1. Ga2HfO5 in Cmcm: DFT (PBEsol) median energy of the optical transitions 9.175 eV
2. IrNiP in P4/nmm: DFT (PBEsol) density 13.08 g/cm³, mean distance to the nearest neighbour 2.252 Å, lattice constant a 3.505 Å, lattice constant c 5.825 Å, mean distance from the Ir site to its first shell of neighbours 2.246 Å
3. Ge₃SnSeTe₃ in R3m: r2SCAN-L mean electron mass 0.24 m_e
4. Cs₂NaLi₂Br₅ in P1: hybrid DFT (HSE06) calculated band gap 5.44 eV
5. WSi₂ in Pnma: PET-OMat-S (machine-learned potential) volume 14.3 Å³/atom; vs lab value: WSi2 (I4/mmm): volume 13.48 Å³/atom (diffraction)
6. Pb3Cl2Br4 in P-3m1, on the lattice of Sn3Cl2Br4: hybrid DFT (HSE06) calculated smallest direct gap 3.539 eV, median energy of the optical transitions 6.526 eV
7. RbLiCuAs in P21/m: DFT (r2SCAN) mean electron mass 0.35 m_e
8. V₅Se₂ in I4/mmm, constrained to the Nb₅Se₂ lattice: rVV10 mean distance to the nearest neighbour 2.646 Å, mean distance from the V site to its first shell of neighbours 2.913 Å